Computed values

RbCu2VS4 (space group Ama2) by r2SCANh => calculated band gap 2.0 eV; vs experiment: band gap 1.45 eV (optical measurement)
Na7Co2O6 (space group C2/c) by r2SCAN+D4 => calculated band gap 0.0 eV
Bi2O2Se (space group I4/mmm) by GGA-PBEsol => calculated band gap 0.4 eV
Cs2HgSn3S8 (space group P2_12_12_1) by optB86b-vdW => calculated band gap 1.5 eV; vs experiment: band gap 2.72 eV (orthorhombic)
NaOsO3 (space group Pnma) by GGA-PBE => calculated band gap 0.1 eV; vs experiment: band gap 0.1 eV (extrapolated to 0 K, by optical conductivity)
Mn3Al2Si3O12 (space group Ia-3d) by AM05 => calculated band gap 2.4 eV
CsSbS2 (space group P2_1/c) by PBE0 => calculated band gap 3.3 eV
Zn2In2S5 (space group R3m) by HSEsol => calculated band gap 0.9 eV; vs experiment: band gap 2.65 eV (IIIa, 77 K, direct, E perpendicular to c, reflection)